Simulation summary

CdHg3Se3Te (R3m) was studied in PET-OMAD-S (machine-learned potential), where its VRH shear modulus G equals 13.39 GPa, its Hill-averaged Young's modulus equals 36.69 GPa, its elastic constant C11 equals 69.83 GPa, its elastic constant C12 equals 36.87 GPa, its elastic constant C13 equals 33.94 GPa and its elastic constant C33 equals 74.85 GPa.
Within DFT-LDA, Sn6Ir5Mn (P321) (far pair) is found to have a mean density of states in a window of roughly ±0.4 eV centred on EF of 0.557 states/eV per atom, a DOS spin polarization near EF of -18.58 %, a net spin magnetization integrated over the cell of 6.285 Bohr magnetons and a largest on-site spin moment of 3.087 Bohr magnetons.
The (110) surface of Sc2PtPd (Fm-3m) (6.9 Å film) was studied in HSE06 hybrid DFT, where its mean density of states in a window of roughly ±0.2 eV centred on EF equals 0.611 states/eV per atom.
The point defect I_Se (next to 4 Ca) in MgCa2BaSe4 (Cmcm) (1 in 16) was studied in r2SCAN meta-GGA, where its lattice parameter a equals 4.315 Å, its cell length b equals 14.40 Å, its lattice constant c equals 14.71 Å, its doped-site bond distance d_avg, averaged over the 4 nearest neighbours equals 3.162 Å and its relative variation of the volume per atom equals 1.019 %.
a Hf4C2AsS(11-20) slab (P-6m2) (5.0 Å film) was studied in BEEF-vdW, where its calculated band gap equals 0.0 eV.
A neutral O vacancy (next to 1 Te) in Ba2La2CoTe2O12 (R-3) (38-atom cell) was studied in r2SCAN meta-GGA, where its mean outward NN displacement Δr around the defect equals -0.003 Å and its maximum displacement of a host atom from its unrelaxed position equals 0.501 Å.
The point defect Pd_Zr in zirconium monosulfide (P4/nmm) (1 in 16) was studied in HSE03 (remark: doubtful: the cells may differ in a second way, such as a distortion that only some of them made, so their differences needn't come from the stated change), where its mean density of states in a window of roughly ±0.4 eV centred on EF equals 0.422 states/eV per atom.
Within HSE06 hybrid DFT, a Ni4Pd(110) slab (I4/m) (8.0 Å film) (remark: doubtful: the run may have ended in a false, metastable or unconverged electronic or spin state) is found to have a mean density of states in a window of roughly ±0.2 eV centred on EF of 0.223 states/eV per atom, a DOS spin polarization near EF of -5.00 % and a largest on-site spin moment of 1.107 Bohr magnetons.
Ag5Pd2La4 (P2/m) was studied in r2SCAN meta-GGA, where its lattice parameter a equals 7.503 Å, its cell length b equals 3.978 Å, its lattice constant c equals 9.235 Å, its mass per unit volume equals 7.907 g/cm3, its avg. NN distance rNN equals 2.902 Å and its angle β between the conventional lattice vectors a and c equals 94.80 °.
Within rev-vdW-DF2, the point defect Y_Sr in Ca3Sr2Ba (P4/mmm) (1 in 8) is found to have a mean density of states in a window of roughly ±0.4 eV centred on EF of 1.491 states/eV per atom.
Within r2SCAN meta-GGA, the point defect Co_Cu in ZnCu2Au (Pmmm) (1 in 16) is found to have a mean density of states in a window of roughly ±0.4 eV centred on EF of 0.287 states/eV per atom, a DOS spin polarization near EF of -4.43 %, a net spin magnetization integrated over the cell of 1.846 Bohr magnetons and a largest on-site spin moment of 1.909 Bohr magnetons.
The point defect V_Ba^{0} in In2SrBa2As4 (P-1) (36-atom cell, from the pure elements) was studied in HSE06 hybrid DFT (remark: doubtful: it includes the strain energy of another functional's geometry), where its E_f equals 4.3 eV.
Within DFT (PBEsol), a ZnIr2Sc3(110) slab (P4/mmm) (9.0 Å film) (remark: doubtful) is found to have a mean density of states in a window of roughly ±0.2 eV centred on EF of 0.709 states/eV per atom.
When undoped NbCrSr2O6 (Fm-3m) is measured, the band gap is 2.36 eV (diffuse reflectance). Within DD-RSH-CAM, the point defect F_O (5-fold site) in NbCrSr2O6 (C2/m) (1 in 18) (remark: not the ground state) is found to have a calculated maximum gap around the Fermi energy of 4.056 eV, a calculated ε(lowest unoccupied) − ε(highest occupied) of 0.000 eV, a net spin magnetization integrated over the cell of 8 Bohr magnetons and a largest on-site spin moment of 2.584 Bohr magnetons.
The point defect Cl_S in Pb3SSe2 (C2/c) (1 in 6) was studied in OFR2, where its calculated maximum gap around the Fermi energy equals 0.542 eV and its calculated ε(lowest unoccupied) − ε(highest occupied) equals 0.000 eV.
Within DFT (PBEsol), S substituting for Sb (6-fold site) in InSb-IV (Cmcm) (1 in 12) is found to have a mean density of states in a window of roughly ±0.4 eV centred on EF of 0.367 states/eV per atom.
Within r2SCAN+SOC, Ga6Cu3La2 (P31m) is found to have a mean density of states in a window of roughly ±0.4 eV centred on EF of 0.488 states/eV per atom.
Within N12-SX, the (001) surface of SrLa2SnO6 (P21/c) (12.0 Å film) is found to have a calculated direct gap Eg,dir of 3.483 eV.
Within DFT (PBEsol), samarium disulfide (P2_1/c) is found to have a magnetic moment of 1.7 μB/atom.
an ordered In0.25Al0.75As0.5Sb0.5(11-20) slab (R3m) (10.6 Å film) was studied in optB86b-vdW, where its E_vac − E_VBM equals 5.1 eV.
The (110) surface of Ta2NbMo3 (P4/mmm) (4.5 Å film) was studied in r2SCAN meta-GGA, where its avg. NN distance rNN equals 2.653 Å, its distance between the top and bottom atomic planes of the slab equals 2.156 Å and its minimum nearest-neighbour distance equals 2.647 Å.
The point defect B_C in KC2N2I (C2/m) (1 in 8) was studied in HSE06 hybrid DFT, where its calculated maximum gap around the Fermi energy equals 4.622 eV, its calculated ε(lowest unoccupied) − ε(highest occupied) equals 1.012 eV, its net spin magnetization integrated over the cell equals 1 Bohr magnetons and its largest on-site spin moment equals 0.348 Bohr magnetons.
The point defect Cd_Sc (next to 2 In, 2 Mg and 8 Sc) in InSc6Mg (P4/mmm) (1 in 24) was studied in PET-MAD-S 1.6 (machine-learned potential), where its substitution energy E_sub equals -0.4 eV.
Within r2SCAN+rVV10, the point defect Ti_Ni in L10 PtNi (1 in 16) is found to have a mean density of states in a window of roughly ±0.4 eV centred on EF of 0.993 states/eV per atom, a DOS spin polarization near EF of -57.64 %, a net spin magnetization integrated over the cell of 18.14 Bohr magnetons and a largest on-site spin moment of 0.959 Bohr magnetons.
A neutral Ru-on-Ga antisite in YRu2Ga2B (P4/mmm) (24-atom cell, from the pure elements) was studied in r2SCAN+D3(BJ)+SOC, where its E_f equals 2.4 eV.
a RhTeS2(11-20) slab (R-3m) (8.8 Å film) was studied in r2SCAN meta-GGA, where its avg. NN distance rNN equals 2.395 Å, its distance between the top and bottom atomic planes of the slab equals 7.064 Å and its minimum nearest-neighbour distance equals 2.232 Å.
The (110) surface of Hf2ZrIrN (Cmcm) (6.2 Å film) was studied in r2SCAN+rVV10+SOC (remark: doubtful: it includes the strain energy of another functional's geometry), where its surface formation energy equals 2.4 J/m2.
VSnInBr6 (P312) was studied in r2SCAN meta-GGA, where its lattice parameter a equals 7.108 Å and its lattice constant c equals 6.968 Å.
The point defect S_O (site 6 of 6) in SrO6Br2 (Cc) (1 in 24) was studied in DFT-LDA, where its calculated maximum gap around the Fermi energy equals 3.074 eV and its calculated ε(lowest unoccupied) − ε(highest occupied) equals 3.074 eV.
Within r2SCAN+D3(BJ), Zn2BaSb2 (Pnma) is found to have a volume of 27 Å3/atom.
Within HSE06 hybrid DFT, the point defect Y_Sr in Al2Mg6Sr (P4/mmm) (1 in 4) is found to have a mean density of states in a window of roughly ±0.4 eV centred on EF of 0.347 states/eV per atom.
Within PET-OMAD-S (machine-learned potential), ordered Mg0.75Cd0.25TaCu4 (P-43m) is found to have a formation energy per atom of 0.1 eV per atom.